Simulation summary

crystal, symmetry, system, functional, remark, result, experiment
Na2SnGeCl6, R3, on the lattice of Na2SnGeBr6, DFT (PBEsol), without LO-TO splitting, top zone-centre optical mode 287 cm^-1, -
Nb5Mo3, Pmm2, -, HSE06 hybrid DFT, -, calculated bandgap 0.0 eV, -
TaVSi2, P2/m, -, PET-OMAD-S (machine-learned potential), -, "VRH shear modulus G 59.16 GPa; Hill Young's modulus EH 159.3 GPa; Voigt-Reuss-Hill Poisson ratio ν_VRH 0.346; polycrystalline longitudinal sound velocity 5.438 km s⁻¹; speed of sound (shear waves, polycrystal) 2.640 km s⁻¹; Debye temperature (elastic) 365.7 K", -
LiSrP, P-6m2, "biaxial ε∥ = -2.4%, (11-20) plane", CHGNet 0.3.0 (machine-learned potential), without LO-TO splitting, top zone-centre optical mode 399 cm^-1, -
FeAs2 (iron diarsenide), Pnnm, pressure: 2 GPa, PET-OMAD-S (machine-learned potential), -, "VRH shear modulus G 92.95 GPa; Hill Young's modulus EH 231.5 GPa; Voigt-Reuss-Hill Poisson ratio ν_VRH 0.245; polycrystalline longitudinal sound velocity 5.934 km s⁻¹; speed of sound (shear waves, polycrystal) 3.449 km s⁻¹; Debye temperature (elastic) 466.5 K", "FeAs2 (Pnnm) at ambient pressure: Debye temperature = 510 K (single crystal, calorimetric, specific heat)"
TiTaNb2, Fm-3m, -, PET-OMAD-S (machine-learned potential), without LO-TO splitting, top zone-centre optical mode 213 cm^-1, -
KAuF6 (potassium hexafluoroaurate), R-3m, -, HSE06 hybrid DFT, -, calculated bandgap 4.6 eV, -
BaCaAg2Te2F2, P4mm, -, r2SCAN meta-GGA, without LO-TO splitting, top zone-centre optical mode 261 cm^-1, -
Ti3NbW2Al2, I4mm, -, LDA (VWN), -, N(E) within ~0.4 eV of EF 0.633 states/eV per atom, -
Sr4P2HBr, R-3m, -, DFT (PBEsol), without LO-TO splitting, top zone-centre optical mode 629 cm^-1, -
ScTa3Zr2, P-62m, -, DFT-LDA, -, N(E) within ~0.2 eV of EF 1.331 states/eV per atom, -
Zr4VWN6, C2/m, -, SevenNet-0 (machine-learned potential), not the ground state; doubtful: the cell and its end members may not have kept one structure, ΔH_mix relative to Zr2VN3 (Immm) and Zr2WN3 (Immm) -12.45 meV atom⁻¹, -
HfO2 (hafnium oxide), Pca21, pressure: 5 GPa, GLLB-SC, -, calculated bandgap 7.5 eV, HfO2 (phase not stated) at ambient pressure: band gap = 5.5 eV
TiGeO4, P-421m, -, BLYP, -, V/N 11 Å3/atom, -
HfZrGe2O8, I-4m2, -, r2SCAN meta-GGA, -, a 6.692 angstrom; unit-cell parameter c 6.266 angstrom; density 6.426 g/cm3; mean nearest-neighbor separation 1.806 angstrom; shortest bond length from Ge to its first coordination sphere 1.742 angstrom; longest center-to-vertex distance in the Ge coordination polyhedron 1.743 angstrom, -
Ag3Au3TaNbS8, C222, -, DFT (PBEsol), doubtful, ε∞ (isotropic average) 6.228; static refractive index n(0) averaged over directions 2.496, -
LiLuAg, P-62m, -, DFT (PBEsol), -, Debye temperature (elastic) 168.6 K, -
antifluorite lithium telluride, -, "biaxial ε∥ = -0.5%, (001) plane", DFT (PBEsol), -, strain energy Es 0.186 meV atom⁻¹; mean in-plane normal stress in the tension-positive convention -0.269 GPa, -
LiTiTe2, P-3m1, keeping the LiScTe2 lattice, MACE-MPA-0 (machine-learned potential), without LO-TO splitting, top zone-centre optical mode 238 cm^-1, -
TaVB4, P6/mmm, 1:1 superlattice, WC, -, N(E) within ~0.4 eV of EF 0.398 states/eV per atom, -
AlTe, C2/m, -, r2SCAN+D3(BJ), -, formation energy from the elements -0.4 eV atom⁻¹, -
PdP2 (palladium diphosphide), C2/c, -, evGW0@r2SCAN, -, calculated min. direct gap 0.907 eV, -
RhAg2Zn4, I4/mmm, -, sX-LDA, -, N(E) within ~0.2 eV of EF 0.243 states/eV per atom, -
Ir3RhP4S4, R3, -, DFT (PBEsol), -, "polycrystalline longitudinal sound velocity 6.606 km s⁻¹; speed of sound (shear waves, polycrystal) 3.865 km s⁻¹; Debye temperature (elastic) 519.0 K", -
HgCd2Sn2Te5, Imm2, -, r2SCAN+SOC, -, calculated bandgap 0.0 eV, -
Ga2SeS, P3m1, +1.5% uniaxial strain along [1-100], rVV10, without LO-TO splitting, top zone-centre optical mode 315 cm^-1, "unstrained GaSe0.5S0.5 (alloy, layered hexagonal, P63/mmc): highest zone-centre phonon = 340 cm⁻¹ (Raman spectroscopy)"
LaAuSe2, Pnnm, -, PET-OMat-S (machine-learned potential), -, "VRH shear modulus G 12.82 GPa; Hill Young's modulus EH 34.72 GPa; Voigt-Reuss-Hill Poisson ratio ν_VRH 0.355; polycrystalline longitudinal sound velocity 2.844 km s⁻¹; speed of sound (shear waves, polycrystal) 1.349 km s⁻¹; Debye temperature (elastic) 146.9 K", -
In5As2Sb3, R3m, -, PET-OMAD-S (machine-learned potential), -, V/N 32 Å3/atom, -
NbReSe2Te2, P3m1, -, BEEF-vdW, -, formation energy from the elements -0.3 eV atom⁻¹, -
HgPbO3, R3c, -, MACE-MPA-0 (machine-learned potential), -, VRH shear modulus G 39.82 GPa; Hill Young's modulus EH 106.3 GPa; c11 183.5 GPa; c12 103.6 GPa; c13 73.22 GPa; c33 128.6 GPa, -
CaPb4Se3S2, Cm, -, HSE06 hybrid DFT, -, calculated bandgap 1.5 eV, -
VInO3, R-3, -, DFT (PBEsol), "doubtful: the k-mesh, or the interpolation on it, may be too coarse", bulk modulus 190 GPa, -